Computed values

TiIrCo4 [F-43m] (-1.2% uniaxial strain along [001]) was studied in PBEsol, where its calculated band gap equals 0.00 eV.

Within PBEsol+D3, C7H13Cl2N [P212121, No. 19] (0.5 GPa) is found to have a calculated band gap of 4.94 eV.

Cu2ZnGeSe4 [C2, No. 5] was studied in r2SCAN, where its calculated band gap equals 0.31 eV. In the lab, Cu2ZnGeSe4 (phase not stated) shows a band gap of 1.63 eV (direct).

Be2F3I [Cm, No. 8] (under uniaxial strain of +1.5% in the [010] direction) was studied in r2SCAN+D3(BJ), where its calculated band gap equals 5.49 eV.

Within r2SCAN, PbCdSTe [R3m, No. 160] is found to have a calculated band gap of 0.40 eV.

Within HSE06, BaAg2GeS3Se [P21] (-1% biaxial strain in the (100) plane) is found to have a calculated band gap of 1.60 eV.

Hf2ZrTiO8 [C2/m] (+1.5% biaxial strain in the (001) plane, other dimensions held) was studied in GW (G₀W₀@HSE06), where its calculated band gap equals 4.55 eV.

ZnAl2O4 spinel [Fd-3m, No. 227] was studied in PBEsol, where its calculated band gap equals 3.96 eV.

body-centered cubic Ag3PO4 (+1.6% strain along [001], no Poisson relaxation) was studied in r2SCAN, where its calculated band gap equals 0.56 eV.

Cu2ScAlO4 [R-3m, No. 166] was studied in r2SCAN, where its calculated band gap equals 2.19 eV.

Pb2AlBiO6 [Fm-3m, No. 225] (in the Ba2AlBiO6 lattice) was studied in HSE06, where its calculated band gap equals 1.24 eV.

C4H21NO6 [P21/m, No. 11] was studied in DD-r2SCANH, where its calculated band gap equals 8.71 eV.

MgGd2FeO6 [C2/m, No. 12] (6 GPa) was studied in optPBE-vdW, where its calculated band gap equals 0.00 eV.

In6WO12 [R-3] (+5.4% shear strain between [1-100] and [0001]) was studied in PBE0@PBE, where its calculated band gap equals 4.26 eV.

Pb4Cd2TeSSe4 [C2, No. 5] (biaxial ε∥ = +1.6%, (100) plane) was studied in PBEsol, where its calculated band gap equals 0.15 eV.

Within HSE06, SrSiCl6 [Fm-3m, No. 225] is found to have a calculated band gap of 4.08 eV.

Within HSE06, Zr4NiSi4 [C2/m, No. 12] is found to have a calculated band gap of 0.00 eV.

Within LDA, RuNi4Al5 [P4/mmm, No. 123] is found to have a calculated band gap of 0.00 eV.

Within MVS, Pb3TaHf2O9 [P-3m1] is found to have a calculated band gap of 0.00 eV.

wurtzite MgTe [P63mc] (-4.5% uniaxial strain along [11-20]) was studied in HSE06, where its calculated band gap equals 3.13 eV. Experiment gives unstrained MgTe (β, wurtzite, P63mc) a band gap of 3.49 eV (direct).

Within M06-SX, CaMn2O5 [Pmmn, No. 59] is found to have a calculated band gap of 1.79 eV.

brannerite-type ZnV2O6 [C2/m, No. 12] (under uniaxial strain of -2% in the [001] direction) was studied in vdW-DF-cx, where its calculated band gap equals 2.17 eV. Experimentally, unstrained ZnV2O6 (C2/m) has a band gap of 2.09 eV (powder, diffuse reflectance).

Within N12, In4Al2NAs5 [P3m1, No. 156] (biaxial ε∥ = -3%, (0001) plane) is found to have a calculated band gap of 0.00 eV.

Y3IrAl3SnGe [P-6] was studied in HISS, where its calculated band gap equals 0.00 eV.

OsTlBr6 [R-3m, No. 166] was studied in r2SCANh, where its calculated band gap equals 1.39 eV.

ZnTi2O4 [Cmcm, No. 63] was studied in PBEsol, where its calculated band gap equals 0.00 eV.

Ca2VO4 [I4/mmm, No. 139] (in the Sr2VO4 lattice) was studied in r2SCAN, where its calculated band gap equals 0.00 eV.

alpha-BaCu2Se2 (+3% (001) biaxial strain, out-of-plane dimension fixed) was studied in GW (G₀W₀@r2SCAN), where its calculated band gap equals 1.03 eV. Measurements on unstrained BaCu2Se2 (Pnma) find a band gap of 1.8 eV (powder, 295 K, diffuse reflectance).

WPt2Se3Te3 [Cm, No. 8] (4 GPa) was studied in rVV10, where its calculated band gap equals 0.00 eV.

BAlPSb [Pmm2, No. 25] was studied in r2SCAN, where its calculated band gap equals 0.00 eV.

CuAgSi4As6 [Cm, No. 8] (in the CuAgSi4P6 lattice) was studied in HSE06 (remark: doubtful: a control may not isolate what it is meant to, or may not be quite as described), where its calculated band gap equals 0.55 eV.

C6H6N2OSe2 [P21, No. 4] was studied in MN12-SX, where its calculated band gap equals 2.01 eV.